Calculated properties

Task: estimate the PBEsol result for the (001) surface of rock-salt ScC [Fm-3m] (9.3 Å film).
Answer: work function Φ 4.1 eV

Task: estimate the MACE-MPA-0 (machine-learned potential) result for Pb5 S4 Se2 Sn1 [No. 65].
Answer: formation enthalpy -0.5 eV atom⁻¹

Task: estimate the PBE result for Ge1 Si1 Ta1 Ti1 [No. 8].
Answer: DOS near EF (about ±0.2 eV) 0.494 states/eV per atom and avg. Fermi velocity vF 4.451 10⁵ m/s

Q: What does PET-OMat-S (machine-learned potential) give for C1 Ge2 Si8 Sn1 [No. 8] (remark: doubtful: the cell and its end members may not have kept one structure)?
A: The mixing enthalpy with respect to P1 SnGe3Si8 and P1 SnC3Si8 is 83.67 meV/atom.

Q: What does PBEsol give for the (110) surface of Ni2MgSn [Fm-3m] (10.8 Å film)?
A: The nearest-neighbor distance averaged over all atoms is 2.578 Å, the film thickness (nucleus to nucleus) is 8.970 Å and the shortest interatomic distance is 2.476 Å.

Q: What does PBEsol give for the (1 0 0) surface of O6 Sr2 Ti1 Zr1 [No. 87] (5.6-Å-thick slab)?
A: The E_vac − E_VBM is 5.4 eV.

Task: estimate the PBE+D3 result for an ultrathin sheet of In1 S1 [No. 194] (1-layer slab).
Answer: calculated electronic band gap 2.0 eV
As measured, bulk In1 S1 (Pnnm) has a band gap of 1.9 eV (single crystal, 300 K, optical measurements).

Q: What does PBEsol give for Zr substituting for Hf in Hf [Cmcm] (under +0.75% of biaxial strain in the (10-10) plane, 3.12% Zr)?
A: The DOS near EF (about ±0.4 eV) is 0.907 states/eV per atom.

Q: What does PBE give for Ta2O5 [Pbam]?
A: The calculated widest gap in the density of states around EF is 3.061 eV and the calculated energy of the lowest unoccupied state relative to the highest occupied state is 3.061 eV.
Measurements on Ta2O5 (phase not stated) find a band gap of 4.0 eV.

Q: What does LDA give for Al1 As1 Ga1 Sb1 [No. 6] (remark: doubtful: the gap is so narrow that the bands may be crossed or inverted)?
A: The calculated electronic band gap is 0.1 eV.

Q: What does PBE give for the (10-10) surface of Co1 Si1 Ti1 [No. 189] (5.2-Å-thick slab)?
A: The nearest-neighbor distance averaged over all atoms is 2.414 Å, the film thickness (nucleus to nucleus) is 4.263 Å and the shortest interatomic distance is 2.334 Å.

Q: What does HSE06 give for a sheet of HfS2 [P63mc] (2 layers)?
A: The calculated lowest direct bandgap is 2.942 eV.

Task: estimate the PBEsol result for GaSc2InO6 [R3].
Answer: Debye temperature ΘD from the average sound velocity 547.9 K

Task: estimate the PBEsol result for CsRbNa2Be2F8 [P3].
Answer: formation enthalpy -3.0 eV atom⁻¹

Q: What does RPBE give for F on the O site (next to 1 Hf and 1 Zr) in Ba2 Hf1 O6 Zr1 [No. 123] (dopant: F, 16.7%) (remark: doubtful: the moment doesn't fit the electron count, so bands are partly filled on this k-mesh)?
A: The net spin magnetic moment per cell is 0.520 μB and the largest local magnetic moment (spin contribution) is 0.260 μB.

Q: What does r²SCAN give for the (100) surface of LaNiBN [P4/nmm] (3.7 Å film) (remark: doubtful: it includes the strain energy of another functional's geometry)?
A: The γ_surf is 1.6 J/m2.